MACE-MPA-0+D3(BJ) (machine-learned potential) gives rhombohedral BrHHfS in R3m, no. 160 a volume per atom of 18 Å³/atom.
r2SCAN+rVV10 gives orthorhombic Al2MnO8W in Cmmm, no. 65 a volume per atom of 10 Å³/atom.
DFT (r2SCAN) gives monoclinic RhSnY2 in P2_1/m, no. 11 a volume per atom of 25 Å³/atom.
SevenNet-l3i5 (machine-learned potential) gives rhombohedral F3H5Lu8O8 in R3m, no. 160 a volume per atom of 12 Å³/atom.
BEEF-vdW gives monoclinic Se4Ta3Te2 in Cm, no. 8 a volume per atom of 25 Å³/atom.
DFT-PBEsol predicts that monoclinic O6SiTi2 in Cc, no. 9 has a volume per atom of 17 Å³/atom.
r2SCAN+rVV10 gives W4Re3MoSn4 in Amm2 a volume per atom of 18 Å³/atom.
hybrid DFT (HSE06) predicts that orthorhombic Bi2InO4Sc3 in Amm2, no. 38 has a volume per atom of 18 Å³/atom.
DFT-PBEsol gives BiGaSe3 in P21/m a volume per atom of 30 Å³/atom.
DFT-PBEsol predicts that Mg5STe4 in I-4m2 has a volume per atom of 31 Å³/atom.
r2SCAN+SOC predicts that tetragonal AgIn8 in I4/mmm, no. 139 has a volume per atom of 25 Å³/atom.
DFT-PBEsol predicts that monoclinic CuPS3 in C2/m, no. 12 has a volume per atom of 20 Å³/atom.
MACE-MPA-0 (machine-learned potential) predicts that Zr2ZnO in Cmcm has a volume per atom of 16 Å³/atom.
DFT (r2SCAN) predicts that Fe4Co6AlGa in C2/m has a volume per atom of 11 Å³/atom.
Experimentally, Ge2In2O7 (C2/m) has a volume of 12.54 Å³/atom (diffraction). hybrid DFT (HSE06) predicts that thortveitite-type Ge2In2O7 in C2/m, no. 12 has a volume per atom of 13 Å³/atom.
DFT (r2SCAN) gives orthorhombic Ag5Au3Sn in Imm2, no. 44 a volume per atom of 18 Å³/atom.
Experimentally, CaCuSb (P63/mmc) has a volume of 23.29 Å³/atom (diffraction). MACE-MPA-0 (machine-learned potential) predicts that hexagonal CaCuSb in P6_3/mmc, no. 194 has a volume per atom of 24 Å³/atom.
DFT-PBEsol predicts that Mn2IrRh2PtAlGa in I212121 has a volume per atom of 14 Å³/atom.
MACE-MPA-0 (machine-learned potential) predicts that tetragonal CoGe3Pr in I4mm, no. 107 has a volume per atom of 19 Å³/atom.
DFT (r2SCAN) gives rhombohedral Cr3FeMo2 in R-3m, no. 166 a volume per atom of 13 Å³/atom.
MACE-MPA-0 (machine-learned potential) gives tetragonal Rh2RuZr in P4/mmm, no. 123 a volume per atom of 16 Å³/atom.
hybrid DFT (HSE06) gives Hf3ZrPt4Ga2Bi2 in C2 a volume per atom of 21 Å³/atom.
DFT (r2SCAN) predicts that monoclinic Cd2HgMg3Te6 in Cm, no. 8 has a volume per atom of 35 Å³/atom.
SevenNet-l3i5 (machine-learned potential) predicts that Sr2CaNi9 in R3m has a volume per atom of 15 Å³/atom.